MEAM (force field) predicts that hexagonal NiCoFe$_{2}$ (P$\bar{6}$m2) (under biaxial strain of -1% in the (11$\bar{2}$0) plane) has a mean atomic volume of 11.3 Å3/atom.
PBEsol predicts that trigonal Ta$_{2}$SrBa$_{3}$O$_{9}$ (P$\bar{3}$m1) ((11$\bar{2}$0) in-plane biaxial strain of +2%, no out-of-plane cell relaxation) has a hole effective mass m$_{h}$* harmonically averaged over directions of 1.753 m_0, a strain energy per atom of 7.825 meV/atom and a mean in-plane stress (negative in compression) of 4.079 GPa.
LDA gives a freestanding sheet of MoSTe (lattice parameters set to HfSTe values) (remark: doubtful) an electronic density of states near the Fermi level (within about 0.2 eV) of 0.596 states/eV per atom.
PBE gives trigonal Al$_{3}$PAs$_{2}$ (P3m1) a hole effective mass m$_{h}$* harmonically averaged over directions of 0.267 m_0, a G$_{VRH}$ of 42.15 GPa, a VRH Young's modulus of 105.8 GPa, a second-order elastic constant C$_{11}$ of 136.1 GPa and a second-order elastic constant C$_{12}$ of 44.32 GPa.
PBEsol gives AlFeBi2O6 (P4/mmm) (at p = 1.5 GPa) a lattice constant a of 3.749 angstrom, a c lattice constant of 7.571 angstrom, a mass density of 9.311 g cm⁻³, an average nearest-neighbor distance of 2.031 angstrom, a shortest O–neighbor distance in the first coordination shell of 1.875 angstrom and a longest O–X distance (X = first-shell neighbor) of 1.905 angstrom.
PBE+U predicts that tetragonal NbMnBa$_{2}$O$_{6}$ (I4/mmm) has an E$_{f}$ of -3.00 eV per atom.
PW91 gives LaYO3 (P3m1) (at 10 GPa) a mean atomic volume of 14.2 Å3/atom.
PET-OMAD-S (machine-learned potential) predicts that hexagonal MoHfN$_{2}$ (P$\bar{6}$m2) (under biaxial strain of -0.75% in the (0001) plane) has a strain energy per atom of 1.638 meV/atom and a mean in-plane stress (negative in compression) of -3.332 GPa.
LDA predicts that tetragonal GaGeSbTe$_{4}$ (I$\bar{4}$m2) (lattice parameters set to ScGeSbTe$_{4}$ values) has an average nearest-neighbor distance of 2.913 angstrom and a ⟨d⟩ from the Ga site to its 6 NNs of 2.922 angstrom.
GFN1-xTB (tight binding) gives monoclinic ordered Al$_{0.5}$Ga$_{0.5}$P$_{0.5}$As$_{0.25}$Sb$_{0.25}$ (Cm) (under biaxial strain of -0.5% in the (100) plane) a strain energy per atom of 0.512 meV/atom and a mean in-plane stress (negative in compression) of -0.717 GPa.
EAM (force field) gives Ni (Fm-3m) a polycrystalline longitudinal sound velocity of 5.730 km s⁻¹, a polycrystalline transverse sound velocity of 3.092 km s⁻¹ and a Debye temperature from elastic wave velocities of 463.4 K. When it is measured, the longitudinal speed of sound is 6040 m/s, or 6.04 km/s (298 K), the transverse speed of sound is 2.96 km/s (293 K, isotropic solid) and the Debye temperature is 472 K (single crystal, from elastic constants, from low-temperature single-crystal elastic constants).
PBE+U predicts that hexagonal FeLi$_{8}$O$_{5}$F (P6$_{3}$) has a magnetization M of 0.00 μB/atom.
MACE-MPA-0 (machine-learned potential) predicts that hexagonal VMoCo$_{2}$P$_{4}$ (P$\bar{6}$m2) has a G$_{VRH}$ of 103.7 GPa, a VRH Young's modulus of 266.4 GPa, a second-order elastic constant C$_{11}$ of 315.0 GPa, a second-order elastic constant C$_{12}$ of 164.7 GPa, a second-order elastic constant C$_{13}$ of 139.7 GPa and a second-order elastic constant C$_{33}$ of 339.0 GPa.
PW91+SOC gives a freestanding sheet of InS an electron affinity (EA) of 3.71 eV.
PBE gives orthorhombic ordered Sn$_{0.5}$Si$_{0.5}$O$_{2}$ (Fmmm) (lattice parameters set to GeSiO$_{4}$ values) a m$_{e}$* of 0.75 m_0.
PBE+D3(BJ) predicts that cubic HgAg$_{2}$Ge (F$\bar{4}$3m) has a mean atomic volume of 18.9 Å3/atom.
SevenNet-0 (machine-learned potential) predicts that SnTi2O6 (C222) has a mean atomic volume of 21.4 Å3/atom.
PET-OMat-S (machine-learned potential) predicts that NaZn2Mg2 (I4/mmm) (remark: doubtful: it relaxed to a cell whose proportions differ from the given one's by over 8%) has a second-order elastic constant C$_{11}$ of 21.72 GPa, a second-order elastic constant C$_{12}$ of 33.98 GPa, a second-order elastic constant C$_{13}$ of 24.31 GPa, a second-order elastic constant C$_{33}$ of 46.03 GPa and a second-order elastic constant C$_{44}$ of 14.63 GPa.
LDA predicts that rhombohedral Nb$_{2}$Cr$_{3}$N$_{5}$ (R$\bar{3}$m) (P = 3 GPa) has a magnetization M of 0.52 μB/atom.
LDA predicts that rhombohedral ordered Mg$_{0.5}$Zn$_{0.5}$O (R$\bar{3}$m) has a relative total energy (P$\bar{4}$m2 phase taken as zero) of -21.67 meV/atom.
rVV10 predicts that trigonal SnScGeSbSe$_{5}$ (P3m1) (under biaxial strain of -2% in the (0001) plane) has a lattice constant a of 3.992 angstrom, a c lattice constant of 16.70 angstrom, a mass density of 5.424 g cm⁻³, an average nearest-neighbor distance of 2.797 angstrom, a shortest Ge–neighbor distance in the first coordination shell of 2.781 angstrom and a longest Ge–X distance (X = first-shell neighbor) of 2.947 angstrom.
PBEsol predicts that cubic PbZrO3 (Pm-3m) (at 4 GPa) has a calculated smallest direct gap of 2.324 eV.
GLLB-SC gives orthorhombic GeS (under uniaxial strain of +2% in the [001] direction) (remark: doubtful) a m$_{e}$* of 0.47 m_0.
r2SCAN gives rock-salt CaSe (Fm$\bar{3}$m) a mean atomic volume of 26.2 Å3/atom.